- TaMoAu2 [Pmmm]: PBEsol cell volume per atom 16.4 Å³ per atom
- Ir1 Mn3 [Pm-3m]: GAM cell volume per atom 16.0 Å³ per atom
- WNi3Mg2 [P4/mmm]: HSE06 cell volume per atom 13.3 Å³ per atom
- Ag1 Al1 Se2 [P-4m2]: PET-OMAD-S (machine-learned potential) cell volume per atom 24.1 Å³ per atom [experimental value: Ag1 Al1 Se2 (I-42d): volume = 23.83 Å³/atom (diffraction)]